Simulation summary

r2SCAN predicts that Hg4As5P3 [P1] (remark: doubtful) has a hole effective mass (harmonic mean over directions) of 0.494 m₀.
r2SCAN predicts that HfTaAl2 [Cmmm] has an electron-phonon resistivity at 300 K of 17.5 μΩ-cm.
MACE-MPA-0 (machine-learned potential) predicts that MgCuN [No. 131] has an average volume per atom of 12.7 Å^3/atom.
PET-OMat-S (machine-learned potential) predicts that HfTaN [No. 129] has a max. Γ phonon freq. (computed cell) of 561.6 cm-1.
LDA gives Al$_4$PN$_3$ [No. 215] a Hill-averaged shear modulus G$_H$ of 89.69 GPa, an isotropic Young's modulus in the Voigt–Reuss–Hill (VRH) scheme of 226.1 GPa, a max. Γ phonon freq. (computed cell) of 580.6 cm-1, an excess enthalpy over a mechanical mixture of F$\bar{4}$3m AlP and F$\bar{4}$3m AlN of 284.0 meV/atom, a Poisson's ratio (Voigt–Reuss–Hill average) of 0.260 and an empirically estimated Vickers hardness of 13.54 GPa.
LAK gives InAl$_4$N$_4$Sb [No. 160] a computed band gap E$_g$ of 0.00 eV.
PBEsol predicts that MgZn$_2$S$_2$Se [No. 156] ((0001) in-plane biaxial strain of +1%) has a lattice constant a of 3.959 angstrom, a unit cell dimension c of 9.574 angstrom, a crystal density of 3.810 g/cm3, a mean nearest-neighbour distance of 2.360 angstrom, a minimum distance from Se to its nearest neighbors of 2.439 angstrom and a distance from Se to its farthest first-shell neighbor of 2.577 angstrom.
PET-OMat-S (machine-learned potential) gives FePt3B2 [Fmm2] (on the lattice of FeNi3B2) a lowest q = 0 optical phonon frequency ν$_{opt}$ (minus sign if imaginary) of -112.5 cm-1.
optPBE-vdW predicts that ordered Cd$_{0.5}$Zn$_{0.5}$S [No. 115] (pressure: 1 GPa) has a computed minimum direct band gap of 1.359 eV.
PBEsol gives HgIn$_4$Sb$_4$S [No. 160] (uniaxial strain ∥ [1$\bar{1}$00]: +2%) a unit cell dimension c of 54.72 angstrom, a crystal density of 5.901 g/cm3, a mean nearest-neighbour distance of 2.728 angstrom, a minimum distance from In to its nearest neighbors of 2.488 angstrom, a distance from In to its farthest first-shell neighbor of 2.825 angstrom and an average transverse strain of -0.592 %.
MS1 gives LaPdGa$_5$ [No. 123] (remark: doubtful) a N(E) within ~0.2 eV of E$_F$ of 0.417 states/eV per atom.
r2SCAN gives SrTiSb [No. 139] (remark: doubtful: a missing or small moment may come from starting with too little spin, or none) a ΔE$_f$ of -0.68 eV/atom.
Experimentally, Li2ZrO3 (C2/c) has a smallest direct gap of 5.5 eV (powder, UV-vis diffuse reflectance). MS2 gives Li2ZrO3 [Cmmm] a computed band gap E$_g$ of 3.92 eV.
r2SCAN predicts that Y$_6$Co$_4$NiPd [No. 139] has a lowest q = 0 optical phonon frequency ν$_{opt}$ (minus sign if imaginary) of 70.39 cm-1.
r2SCAN predicts that InSnSb [P3m1] (-0.75% uniaxial strain along [0001]) (remark: doubtful) has an average v$_F$ of 8.635 10⁵ m/s.
HISS gives ordered Mg$_{0.25}$Hg$_{0.75}$S$_{0.5}$Se$_{0.25}$Te$_{0.25}$ [No. 8] a computed band gap E$_g$ of 0.79 eV.